Simulation summary

Compound & Space group & measured & Method & Remark & Atomic volume [A^3/atom] \\
\hline
monoclinic CaAu$_3$Sn$_3$ & P2$_1$/m, No. 11 & - & PET-MAD-S 1.6 (machine-learned potential) & - & 24 \\
tetragonal ZrMoCr$_2$C$_2$ & P4mm, No. 99 & - & DFT-r2SCAN & - & 12 \\
RbAg3Se2 & P-3m1 & RbAg3Se2 (C2/m): volume = 24.75 Å³/atom (diffraction) & DFT-PBEsol & - & 30 \\
orthorhombic YGa & Cmcm, No. 63 & volume = 23.79 Å³/atom (diffraction) & SCAN+rVV10 & - & 23 \\
SrTe2 & I4/mcm & - & DFT-PBEsol & - & 33 \\
monoclinic K$_6$Na$_6$Bi$_3$Sb & Cm, No. 8 & - & PET-OMat-S (machine-learned potential) & - & 38 \\
Sr2ZnSb2 & Ibam & - & DFT-PBEsol & - & 31 \\
triclinic B$_5$P$_2$AsSb$_2$ & P1, No. 1 & - & HSE03 & - & 14 \\
orthorhombic ScIn$_2$Te$_4$ & Imma, No. 74 & - & DFT-r2SCAN & - & 34 \\
Ca₂HFBr₂ & P4̄m2, No. 115 & - & optB88-vdW & - & 20 \\
hexagonal Cd$_3$SSe$_2$ & P6$_3$mc, No. 186 & - & DFT-r2SCAN & - & 28 \\
low cristobalite (SiO$_2$) & - & volume = 14.36 Å³/atom (301 K, diffraction) & BKS (force field) & - & 13 \\
rhombohedral SrZnO$_2$ & R$\bar{3}$m, No. 166 & SrZnO2 (Pnma): volume = 13.90 Å³/atom (diffraction) & DFT-PBEsol & - & 18 \\
monoclinic Nb$_2$ReWSe$_8$ & Cm, No. 8 & - & rVV10 & - & 22 \\
monoclinic CrPd$_3$Au & C2/c, No. 15 & - & MACE-MPA-0 (machine-learned potential) & not the ground state & 16 \\
tetragonal TaV$_2$Fe$_3$ & P4/mmm, No. 123 & - & DFT-r2SCAN & - & 12 \\
hexagonal YGaO$_3$ & P6$_3$cm, No. 185 & - & DFT-HSE06 & - & 12 \\
tetragonal In$_2$PSb & I$\bar{4}$2d, No. 122 & - & CAM-B3LYP & - & 30 \\
rhombohedral Co$_3$Sn$_4$ & R$\bar{3}$m, No. 166 & - & r²SCAN+rVV10 & - & 18 \\
tetragonal Cs$_2$PtF$_4$Cl$_2$ & I4/mmm, No. 139 & - & DFT-PBEsol & - & 23 \\
tetragonal Cu$_4$La$_3$SbO$_4$S$_2$Se$_2$ & I4mm, No. 107 & - & DFT-HSE06 & - & 17 \\
monoclinic Pt$_5$Ni & Pm, No. 6 & - & MACE-MPA-0 (machine-learned potential) & - & 15 \\
tetragonal FeIr$_8$ & I4/mmm, No. 139 & - & DFT-r2SCAN & - & 14 \\
tetragonal LaY$_3$Ag$_2$ & P4/mmm, No. 123 & - & DFT-r2SCAN & - & 28 \\